Simulation summary

NiPdAu2In (P3m1) was studied in PET-OMat-S (machine-learned potential), where its bulk elastic modulus equals 117 GPa.
Within DFT-PBEsol, CoPd2 (C2/m) (no spin) is found to have an electronic density of states near the Fermi level (within about 0.2 eV) of 2.539 states/eV per atom and a total energy with respect to the ferromagnetically initialised solution of 484.6 meV per Co atom.
Within HSE06+D3(BJ), elemental nitrogen (R-3c) (+2.4% shear, axes [1-100] and [11-20]) is found to have a theoretical E_g^dir of 9.454 eV. As measured, N2 (Pa-3) has an optical gap of 8.5 eV (film, 6 K, VUV absorption).
Within PET-OMat-S (machine-learned potential), Ir4CrV3Hf8 (Pm-3m) is found to have a heat of formation of -0.5 eV per atom.
Al3Cd4AgBa2 (P-4m2) was studied in DFT (r2SCAN), where its volume equals 26 Å³/atom.
Within DFT-PBEsol, Fe3RuTi4 (I4/mmm) (-0.75% (001) biaxial strain) is found to have an electronic density of states near the Fermi level (within about 0.4 eV) of 0.469 states/eV per atom, a strain energy E_s of 2.453 meV/atom and an average in-plane stress (σ_xx + σ_yy)/2 (tensile > 0) of -3.523 GPa.
manganese tetraboride (Immm) ((100) in-plane biaxial strain of +2.4%, no out-of-plane cell relaxation) was studied in DFT (r2SCAN), where its electronic density of states near the Fermi level (within about 0.2 eV) equals 0.103 states/eV per atom, its DOS spin polarization near E_F equals -17.82 %, its highest spin magnetic moment among all atomic sites equals 0.747 μ_B, its strain energy E_s equals 20.33 meV/atom and its average in-plane stress (σ_xx + σ_yy)/2 (tensile > 0) equals 17.97 GPa.
Y4AuZn (P4/mmm) was studied in MACE-MPA-0 (machine-learned potential), where its volume equals 27 Å³/atom.
Within HSE06+D3, GaIn3Te2Se2 (R3m) (+1.2% (0001) biaxial strain) is found to have a theoretical E_g^dir of 0.466 eV, a strain energy E_s of 2.313 meV/atom and an average in-plane stress (σ_xx + σ_yy)/2 (tensile > 0) of 0.830 GPa.
Within HSEsol, Ti3ZrSe8 (R-3m) is found to have a theoretical band-gap energy of 0.0 eV.
kawazulite (Bi2Te2Se) (+0.75% [1-100] uniaxial strain) was studied in DD-r2SCANH, where its theoretical E_g^dir equals 0.619 eV. Experiment gives unstrained Bi2Te2Se (kawazulite, rhombohedral tetradymite-type, R-3m) a band gap of 0.3 eV (single crystal, 295 K, infrared reflectance with Kramers-Kronig analysis).
MnRh2Si (Fm-3m) was studied in DFT (LDA), where its heat of formation equals -0.4 eV per atom.
Within hybrid DFT (HSE06), CrCu2Li2Te4 (C2/m) (remark: doubtful: it includes the strain energy of another functional's geometry) is found to have a heat of formation of -0.5 eV per atom.
La6PAs5 (C2/m) was studied in DFT (r2SCAN), where its unit-cell parameter a equals 7.564 angstrom, its b-axis lattice constant equals 13.10 angstrom, its lattice constant c equals 7.563 angstrom, its density equals 5.825 g/cm³, its ⟨d_NN⟩ equals 3.071 angstrom and its β (conventional cell) equals 109.5 deg.
BaCu2O3 (Cmmm) was studied in GAM (remark: doubtful: it includes the strain energy of another functional's geometry), where its heat of formation equals -1.0 eV per atom.
NiPt2Zr (I4/mmm) was studied in DFT (r2SCAN), where its heat of formation equals -0.9 eV per atom.